Calculated properties

Ba$_2$P$_2$O$_7$ [C2/m, monoclinic] | AM05 | cell volume per atom: 16.4 Å³/atom; vs experiment: Ba2P2O7 (Pnma): volume = 16.36 Å³/atom (296 K, diffraction)
Al$_4$InAsSb$_4$ [R3m, rhombohedral], +0.75% uniaxial strain along [11-20] | DFT (PBEsol) | strain energy: 0.325 meV per atom | tension-positive uniaxial stress: 0.497 GPa
Zn$_2$GeSiSb$_4$ [I$\bar{4}$2m, tetragonal] | DFT (r2SCAN) | cell volume per atom: 28.0 Å³/atom
intermetallic SrMgPd$_2$Zn$_2$ [P$\bar{3}$m1, trigonal] | hybrid DFT (HSE06) (remark: without LO-TO splitting) | ω$_{max}$(Γ): 238 cm-1
intermetallic LaIrPt [P$\bar{6}$m2, hexagonal] | DFT (r2SCAN) | density of states N(E) averaged over approximately E$_F$ ± 0.2 eV: 0.340 states/eV per atom | average band velocity magnitude at E$_F$: 2.131 10⁵ m/s | Drude plasma energy ħω_p averaged over directions: 1.509 eV | free-carrier plasma energy in the ab plane: 1.458 eV | Drude plasma frequency for light polarized along c: 1.606 eV | (ρλ)_avg over directions: 73.80 10⁻¹⁶ Ω m²
NaBTiO$_4$ [I$\bar{4}$, tetragonal] | LDA+U (remark: doubtful) | hole effective mass (harmonic mean over directions): 3.479 m_e
intermetallic MoAl [Pmma, orthorhombic] | DFT-LDA | density of states N(E) averaged over approximately E$_F$ ± 0.2 eV: 0.562 states/eV per atom | average band velocity magnitude at E$_F$: 5.179 10⁵ m/s
Ba$_4$N$_2$HCl [R$\bar{3}$m, rhombohedral], on the lattice of Sr4N2HCl | PET-MAD-S 1.6 (machine-learned potential) (remark: without LO-TO splitting) | ω$_{max}$(Γ): 882 cm-1
FrCs3Br4 [Cmmm] | DFT (r2SCAN) (remark: without LO-TO splitting) | ω$_{max}$(Γ): 84 cm-1
InBa$_3$O$_4$F [I4/mcm, tetragonal] | DFT (PBEsol) (remark: doubtful) | hole effective mass (harmonic mean over directions): 2.278 m_e
Al$_5$AsSb$_4$ [R3m, rhombohedral], +0.75% shear strain between [0001] and [11-20] | DFT (PBEsol) | softest optical mode frequency at q = 0 (negative if unstable): 37.14 cm-1
yttrium thallium tin iodide YTlSnI$_6$ [P312, trigonal] | BLYP | Voigt–Reuss–Hill shear modulus: 3.84 GPa | Young's modulus (Voigt–Reuss–Hill average): 10.26 GPa | elastic stiffness coefficient c$_{11}$: 19.59 GPa | elastic stiffness coefficient c$_{12}$: 11.20 GPa | elastic stiffness coefficient c$_{13}$: 6.79 GPa
indium vanadium oxide InVO$_4$ [I4$_1$/a, tetragonal] | DFT (r2SCAN) | static dielectric constant ε$_0$: 20.0
intermetallic TaMo$_2$Ga [P4/mmm, tetragonal] | hybrid DFT (HSE06) | cell volume per atom: 15.9 Å³/atom
Ga$_5$InP$_3$Sb$_3$ [P3m1, trigonal], -2% biaxial strain in the (11-20) plane | r2SCAN+D3(BJ) | strain energy: 9.001 meV per atom | average in-plane stress (σ$_{xx}$ + σ$_{yy}$)/2 (tensile > 0): -2.814 GPa
AlGeP [P3m1], on the lattice of AlSiP | HISS+SOC | computed E$_g$ (direct): 2.260 eV
Ga3In2As4Sb [Cm] | GFN1-xTB (tight binding) (remark: without LO-TO splitting) | ω$_{max}$(Γ): 258 cm-1
SrHOI [P6$_3$mc, hexagonal] | DFT (r2SCAN) | static dielectric constant ε$_0$: 6.8
Pb$_3$Sn$_2$S$_2$Te$_3$ [Cm, monoclinic] | hybrid DFT (HSE06) | computed E$_g$ (direct): 0.515 eV
francium aluminum oxide FrAlO$_2$ [Fd$\bar{3}$m, cubic] | DFT (PBEsol) | conduction-band effective mass: 0.26 m_e
intermetallic BaSrCu$_2$Ga$_2$ [P$\bar{3}$m1, trigonal] | hybrid DFT (HSE06) | elastic stiffness coefficient c$_{33}$: 43.17 GPa | elastic stiffness coefficient c$_{44}$: 10.61 GPa | Hill-averaged Poisson ratio: 0.391 | speed of sound (longitudinal, polycrystalline): 3.130 km/s | isotropic aggregate V$_S$: 1.326 km/s | Debye temperature from elastic constants: 150.5 K
intermetallic Zr$_2$AuAl$_3$ [R$\bar{3}$m, rhombohedral] | hybrid DFT (HSE06) | density of states N(E) averaged over approximately E$_F$ ± 0.2 eV: 0.533 states/eV per atom | Voigt–Reuss–Hill shear modulus: 89.65 GPa | Young's modulus (Voigt–Reuss–Hill average): 219.7 GPa | elastic stiffness coefficient c$_{11}$: 253.8 GPa | elastic stiffness coefficient c$_{12}$: 63.14 GPa | elastic stiffness coefficient c$_{13}$: 74.45 GPa
BaMgAg2V2O8 [P-3], +2.25% uniaxial strain along [1-100] | hybrid DFT (HSE06) | computed E$_g$ (direct): 4.638 eV | strain energy: 2.070 meV per atom | tension-positive uniaxial stress: 2.157 GPa
Ba2IrZnN [P4/mmm], +1% uniaxial strain along [110] | DFT (PBEsol) | softest optical mode frequency at q = 0 (negative if unstable): 20.96 cm-1
HgGeS [P3m1], +2.4% biaxial strain in the (0001) plane | rVV10 (remark: without LO-TO splitting) | ω$_{max}$(Γ): 322 cm-1
SrSiSO$_6$ [P312, trigonal] | SevenNet-l3i5+D3(BJ) (machine-learned potential) | compression modulus: 136 GPa
intermetallic Fe$_5$Ga [Cmmm, orthorhombic], -1.6% biaxial strain in the (001) plane | DFT (r2SCAN) | density of states N(E) averaged over approximately E$_F$ ± 0.2 eV: 0.531 states/eV per atom | degree of spin polarisation around E$_F$: -34.75 % | max. atomic spin moment m$_s$: 2.799 Bohr magnetons | strain energy: 2.857 meV per atom | average in-plane stress (σ$_{xx}$ + σ$_{yy}$)/2 (tensile > 0): -2.310 GPa
InAg2Bi [Pmmn] | DFT (PBEsol) | cell volume per atom: 22.9 Å³/atom
intermetallic WCu$_2$ [P6/mmm, hexagonal] | DFT (PBEsol) | cell volume per atom: 12.7 Å³/atom
intermetallic LiSc$_3$Pd$_4$ [Im$\bar{3}$m, cubic] | DFT-LDA | cell volume per atom: 15.9 Å³/atom
intermetallic TaNbWMo [F$\bar{4}$3m, cubic] | DFT (PBEsol) | computed VBM–CBM gap: 0.00 eV
strontium ruthenium nitride Sr$_2$RuN$_2$ [I4/mmm, tetragonal] | DFT (PBEsol) | enthalpy of formation: -0.53 eV atom⁻¹